Computed values

hexagonal NbCuAg (#194) | r²SCAN-L | atomic volume: 15.6 Å³ per atom
hexagonal Ca$_{3}$BPO$_{3}$ (#194) | DFT (LDA) | atomic volume: 15.8 Å³ per atom
tetragonal HfTi$_{2}$Ga (#123) | TM | atomic volume: 17.1 Å³ per atom
orthorhombic Ca$_{2}$SnSe$_{2}$S (#44), biaxial ε$_{∥}$ = +0.75%, (001) plane | DFT (r2SCAN) | atomic volume: 26.1 Å³ per atom
tetragonal CoAg$_{2}$Cu (#123) | optPBE-vdW | atomic volume: 14.9 Å³ per atom
corundum V$_{2}$O$_{3}$ (#167) | DFT (PBEsol) | atomic volume: 9.4 Å³ per atom [experiment: volume 9.91 Å³/atom (diffraction)]
orthorhombic TaW$_{3}$CN$_{3}$ (#25) | hybrid DFT (HSE06) | atomic volume: 10.2 Å³ per atom
orthorhombic La$_{2}$PtGe$_{3}$ (#25) | DFT (PBEsol) | atomic volume: 22.5 Å³ per atom
Al, -2.4% strain applied along the [111] axis | LAK (remark: doubtful: the k-mesh, or the interpolation on it, may be too coarse) | atomic volume: 15.6 Å³ per atom [experiment: unstrained Al (Fm-3m): volume 16.41 Å³/atom (diffraction)]
orthorhombic Ni$_{5}$Ag (#65) | r²SCAN+rVV10 | atomic volume: 11.5 Å³ per atom
1T-PdSe2 (P-3m1) | rev-vdW-DF2 | atomic volume: 19.9 Å³ per atom [experiment: PdSe2 (Pbca): volume 21.20 Å³/atom (diffraction)]
MgSn4Se5 (R-3m), -0.5% biaxial strain in the (0001) plane | DFT (r2SCAN) | atomic volume: 26.0 Å³ per atom
Cu2Ga2SSe3 (C2) | AM05 | atomic volume: 21.3 Å³ per atom
cubic V$_{2}$MoIr (#225) | optB86b-vdW | atomic volume: 13.9 Å³ per atom
Ti3Sn (Pm-3m) | DFT (PBEsol) | atomic volume: 17.4 Å³ per atom
tetragonal AlB$_{3}$N$_{4}$ (#115) | DFT (LDA) | atomic volume: 6.8 Å³ per atom
tetragonal Hf$_{2}$Pt$_{2}$TlSb (#122) | r²SCAN+D3(BJ) | atomic volume: 21.3 Å³ per atom
CdMg2SSe2 (Imm2) | DFT (r2SCAN) | atomic volume: 25.9 Å³ per atom
hexagonal MoRu$_{3}$ (#194) | vdW-DF3-opt1 | atomic volume: 13.9 Å³ per atom
La2Cr4Si3GeC2 (I4mm) | DFT (r2SCAN) | atomic volume: 15.2 Å³ per atom
In4SbP3 (P-43m) | PET-OMAD-S (machine-learned potential) | atomic volume: 27.5 Å³ per atom
tetragonal Sc$_{2}$GaN$_{3}$ (#139), biaxial ε$_{∥}$ = +1%, (001) plane | DFT (r2SCAN) | atomic volume: 11.0 Å³ per atom
orthorhombic GaAl$_{2}$Sb$_{3}$ (#21) | PET-OMAD-S (machine-learned potential) | atomic volume: 28.9 Å³ per atom
Sr3AsSb (Pmmn) | SCAN+rVV10 | atomic volume: 35.2 Å³ per atom